Computed values

With SevenNet-l3i5 (machine-learned potential), we obtain for AgNiAl [R3m] (remark: without LO-TO splitting) an ω_max(Γ) of 380 1/cm. With PBE, we obtain for Sr2HfSnS6 [P-3m1] a calculated direct band gap of 0.718 eV. With PBEsol, we obtain for Ta3Nb3C2N4 [Cm] (+2% biaxial strain in the (001) plane, other dimensions held) a calculated band-gap energy of 0.0 eV. With GFN1-xTB (tight binding), we obtain for SnSi5C3Ge3 [P3m1] (remark: without LO-TO splitting) an ω_max(Γ) of 762 1/cm. Calculations on La2Zr2O7 [Fd-3m] (-2.4% uniaxial strain along [001]) with LDA yield a reciprocal of the direction-averaged inverse hole effective mass of 0.799 mₑ. With LAK, we obtain for RuFe [Pm-3m] a calculated band-gap energy of 0.0 eV. Calculations on PtCuAl2 [P4mm] with PET-OMat-S (machine-learned potential) yield a G_H of 29.22 GPa, a Hill-averaged Young's modulus of 81.35 GPa, a C11 of 206.2 GPa, a C12 of 72.97 GPa, a C13 of 102.3 GPa and a C33 of 165.7 GPa. Measurements on unstrained BaSnP2O8 (C2/m) find a volume of 14.13 Å³/atom (293 K, diffraction). With PBE, we obtain for alpha-BaSnP2O8 (+2.4% uniaxial strain along [001]) a cell volume per atom of 15 Å^3/atom.